Calculated properties

| crystal | space group | system | functional | remark | result | lab value |
|---|---|---|---|---|---|---|
| strontium subnitride | R-3m | (01-18) facet | r2SCAN+rVV10 | - | work function φ 2.69 eV | - |
| Zn3Mn9O16 | P-4m2 | (001) surface | r2SCAN+U | - | E_ads(H2O) on a metal or metalloid ion -0.86 eV; E_ads(NH3) on a metal or metalloid ion -0.98 eV | - |
| Cu3Au-type VIr3 | - | - | DFT (PBEsol) | - | shear modulus μ 236 GPa; elastic modulus 580 GPa | - |
| Sr2Hf3O8 | C2/m | Mg interstitial defect | r2SCAN, against HSE06's band edges | - | energy separation between the deepest defect level and the nearest band edge 0.81 eV | - |
| Na2PdSe2 | Cmc21 | - | an optimally tuned hybrid (PBE-based, with a spin-orbit correction) | - | calculated difference between the minimum direct gap and the fundamental gap with the optimally tuned hybrid functional 0.53 eV | - |
| LiGeSbO5 | Cc | (100) facet | r2SCAN+rVV10 | may be polar | surface formation energy 1.45 J/m2 | - |
| BaSr(O2)2 | C2/m | (100) surface, slab: large | the study of adsorption in HSE06+D4 (starting from r2SCAN's structures) | - | HSE06-D4 E_ad of F 0.711 eV | - |
| Hg4Se3S | Pmn21 | - | r2SCAN+rVV10 | - | formation energy from the elements -0.22 eV/atom | - |
| tungsten dinitride | P6422 | (10-10) facet | DFT (r2SCAN) | - | surface formation energy 1.26 J/m2 | - |
| tetragonal LaC2 | I4/mmm | - | DFT (r2SCAN) | - | volumetric mass density 5.26 g/cm^3; ΔE vs. competing phases -16 meV/atom; E_coh per atom 6.71 eV/atom; density of states at the Fermi level 0.33 per eV per atom | density = 5290 kg/m³ (CaC2 type) |
| α-yttrium fluorosulfide | P4/nmm | (001) facet | DFT (r2SCAN) | - | ionisation energy 6.93 eV | - |
| KNa2BN2 | I4/mmm | - | DFT (r2SCAN) | - | high-frequency dielectric constant ε_∞ (r2SCAN) 3.01 | - |
| yttrium orthoaluminate perovskite | - | neutral O vacancy defect, oxygen chemical potential at its upper limit | DFT (r2SCAN) | - | defect formation energy 7.08 eV | - |
| Sc6TeO12 | R-3 | - | DFT (r2SCAN) | - | self-trapping energy of the hole polaron 0.67 eV; depth of the in-gap state of the self-trapped hole 1.96 eV; O-site self-trapped hole (STH) level above the valence band edge 1.96 eV | - |
| BaB4Se7 | Pmn21 | - | DFT (r2SCAN) | - | net magnetic moment μ 0.00 μ_B/atom | - |
| Mg8Zn7Si17As32 | I-4 | ISPIN = 1 | r2SCANh | - | volumetric mass density 4.07 g/cm^3 | - |
| Sn3GeO8 | Immm | F interstitial defect | the study of a defect (r2SCAN, against HSE06's band edges) | - | defect formation energy (DFE) with E_F at the center of the band gap, under defect-favoring growth conditions 2.93 eV; energy to form the interstitial from its elemental reservoir at a mid-gap Fermi level 0.50 eV | - |
| Ca2ZnTeS2 | Cmc21 | - | hybrid DFT (HSE06) | - | atomic volume 30.4 Å³/atom | - |
| Cu2InAlTe4 | I-4 | - | HSE06+D3 | - | calculated minimum direct band gap 1.75 eV; calculated band gap with SOC 1.51 eV; volumetric mass density 5.86 g/cm^3; ΔE vs. competing phases 2 meV/atom | - |
| Ba3Cd2In3 | Cmcm | - | r2SCAN+rVV10 | - | atomic volume 33.7 Å³/atom | - |
| Co2TaAl | Fm-3m | - | DFT (r2SCAN) | - | largest site-resolved magnetic moment 1.18 Bohr magnetons; J_s 0.45 T; magnitude of the spin polarization at the Fermi level 100 %; energy change from FM to the most stable non-FM ordering 133 meV per magnetic atom | ordered moment = 0.75 μB (for Co), saturation moment per atom = 0.375 μB (L2_1) |
| Sc16Co24Ir7As | C2/m | (100) surface | DFT (r2SCAN) | - | surface formation energy 2.04 J/m2 | - |
| Nb3Ni | Fm-3m | - | r2SCAN+rVV10 | - | largest site-resolved magnetic moment 0.51 Bohr magnetons; J_s 0.00 T; magnitude of the spin polarization at the Fermi level 0.00 %; energy change from FM to the most stable non-FM ordering -22 meV per magnetic atom | - |
| Sc3MgIn | I4mm | - | r2SCAN+rVV10 | - | formation energy from the elements -0.26 eV/atom | - |